Computed values

* intermetallic Sr3Mg16 in P6_3/mmc: RPBE E_ads(H) from RPBE -0.41 eV
* palladium aluminum germanide Pd5AlGe in P4/mmm, (1 0 1) face: r²SCAN ΔE_ads of undissociated H2S at the r²SCAN level -0.82 eV
* niobium aluminum carbide Nb3Al3C in Fd-3m: HSE theoretical energy band gap 0.00 eV
* pirquitasite (AZTS) in I-4: r²SCAN lowest antisite pair formation energy 0.56 eV
* Y6TeO12(0001) slab in R-3: r²SCAN H adsorption energy at an anion site -0.16 eV
* hafnium tin osmium oxide Hf12Sn3OsO32 in C2: r²SCAN V/N 12.1 A^3/atom
* intermetallic Mg4PdGa in I422: r²SCAN formation energy from the elements -0.36 eV per atom
* copper zinc gallium telluride CuZn2GaTe4 in I-42m: r²SCAN V/N 27.9 A^3/atom
* paraguanajuatite (dibismuth triselenide): HSE theoretical energy band gap 0.82 eV [experiment: band gap 0.22 eV (rhombohedral tetradymite, 10 K, luminescence)]
* Li2O in Fm-3m: HSE theoretical energy band gap 6.67 eV [experiment: band gap 8.0 eV (single crystal)]
* silver cadmium vanadium oxide AgCdVO4 in Pnma: r²SCAN formation energy from the elements -1.76 eV per atom
* Rb2HgCl2F2 in I4/mmm: HSE theoretical direct gap E_g^dir 4.65 eV
* hafnium zirconium iridium nitride Hf2ZrIrN in Cmcm: r²SCAN V/N 16.5 A^3/atom
* cobalt aluminum silicide Co4Al3Si in P4/mmm: r²SCAN magnetic moment per atom 0.20 μB/atom
* barium gallium oxide BaGa4O7 in C2/c, (1 1 -1) face: r²SCAN (remark: perhaps lowered by a distortion) specific surface energy 1.07 J m-2
* actinium mononitride in P6_3mc: HSE theoretical direct gap E_g^dir 1.51 eV